In the lab, LiSiBO4 (I-4) shows a volume of 9.29 Å³/atom (diffraction).
Q: What does RPBE give for tetragonal LiSiBO4 (space group I-4) (compare: elements)?
A: The V_0 (RPBE) is 10.02 Å^3/atom and the RPBE formation energy is -2.412 eV per atom.

Q: What does RPBE give for gamma-Sn3N4 (compare: elements)?
A: The V_0 (RPBE) is 13.91 Å^3/atom and the RPBE formation energy is 0.419 eV per atom.

Q: What does RPBE give for rhombohedral CsLaTe2 (space group R-3m) (compare: mixture)?
A: The V_0 (RPBE) is 46.43 Å^3/atom and the RPBE formation energy is -1.502 eV per atom.

Task: estimate the RPBE result for TiGeO4 (space group I41md) (compare: mixture).
Answer: V_0 (RPBE) 10.48 Å^3/atom and RPBE formation energy -2.072 eV per atom

Q: What does RPBE give for tetragonal LaPtGe (space group I4_1md) (compare: elements)?
A: The V_0 (RPBE) is 23.89 Å^3/atom and the RPBE formation energy is -1.090 eV per atom.

Q: What does RPBE give for WAl4 (space group Cm) (compare: mixture)?
A: The V_0 (RPBE) is 16.47 Å^3/atom and the RPBE formation energy is -0.142 eV per atom.

Q: What does RPBE give for tetragonal HfCo2B2 (space group I4/mmm) (compare: mixture)?
A: The V_0 (RPBE) is 10.38 Å^3/atom and the RPBE formation energy is -0.648 eV per atom.

Experiment gives YGa2 (P6/mmm) a volume of 21.05 Å³/atom (diffraction) and a formation enthalpy of -0.7058 eV/atom (powder, high-temperature direct synthesis calorimetry).
Q: What does RPBE give for hexagonal YGa2 (space group P6/mmm) (compare: elements)?
A: The V_0 (RPBE) is 21.77 Å^3/atom and the RPBE formation energy is -0.637 eV per atom.

In experiments on Sc3RhC4 (C2/m), the volume is 11.55 Å³/atom (diffraction).
Task: estimate the RPBE result for monoclinic Sc3RhC4 (space group C2/m) (compare: mixture).
Answer: V_0 (RPBE) 11.94 Å^3/atom and RPBE formation energy -0.453 eV per atom

Q: What does RPBE give for hexagonal BaAg2Al3 (space group P6/mmm) (compare: elements)?
A: The V_0 (RPBE) is 22.55 Å^3/atom and the RPBE formation energy is -0.236 eV per atom.

Task: estimate the RPBE result for cubic Fe2VAl (space group Fm-3m) (compare: elements).
Answer: V_0 (RPBE) 11.84 Å^3/atom and RPBE formation energy -0.390 eV per atom